Simulation summary

* CaF2 (Fm-3m), Co substituting for Ca, 1 in 8: PBEsol0 (remark: doubtful) calculated largest gap near E$_{F}$ 6.747 eV; vs expt.: undoped CaF2 (Fm-3m): band gap 11.8 eV
* CuBi$_{3}$O$_{6}$ (110) surface (P2/m), 9.5 Å thin film: r2SCAN+D4 ionization potential 5.40 eV
* NaInSe2 (R-3m): r2SCAN meta-GGA a 3.997 Å, lattice parameter c 20.84 Å, ρ$_{calc}$ 5.111 g/cm³, ⟨d$_{NN}$⟩ 2.834 Å, closest atom–atom distance 2.777 Å; vs expt.: a = 3.972, c = 20.89 Å (powder, X-ray diffraction)
* Yb$_{2}$O$_{2}$S (P$\bar{3}$m1): GGA-PBEsol density of states within about 0.4 eV of the Fermi energy 4.331 states/eV per atom
* NpI$_{3}$ (0001) surface (P6$_{3}$/m), 9.1 Å thin film: GGA-PBEsol (remark: not the ground state) surface energy γ 0.20 J m-2
* NaCaCoH$_{6}$ (F$\bar{4}$3m), neutral V$_{\mathrm{Ca}}$, supercell size: 36 atoms, reference: pure elements: r2SCAN meta-GGA defect formation enthalpy ΔH$_{f}$ 7.50 eV
* Ga3BP4 (Amm2): HSE06 hybrid DFT calculated largest gap near E$_{F}$ 1.589 eV, calculated electronic gap between occupied and empty levels 1.589 eV
* Cs$_{2}$LaAgI$_{6}$ (10$\bar{1}$0) surface (P$\bar{3}$m1), 14.5 Å thin film: PBEsol+D3 ionization potential 4.87 eV
* MgZn3STe3 (Pm), Se substituting for Te (next to 2 Mg and 2 Zn), 1 in 12: GW (G0W0 from r2SCAN) calculated largest gap near E$_{F}$ 1.788 eV, calculated electronic gap between occupied and empty levels 1.788 eV
* SiAsS, neutral V$_{\mathrm{As}}$ in a sheet, 36 atoms per supercell: HSE06 hybrid DFT ionization potential 5.30 eV
* InPd4Sb3, (010) film, about 11 Å thick (on the ordered crystal's own axes), with As for the outermost Sb: HISS+SOC WF 5.06 eV
* 3R-WS$_{2}$, free-standing 2D crystal, 4-layer-thick film: DFT-LDA (remark: doubtful) ionization potential 5.46 eV; vs expt.: WS2 (R3m): ionisation energy 5.74 eV (film, 1 layer)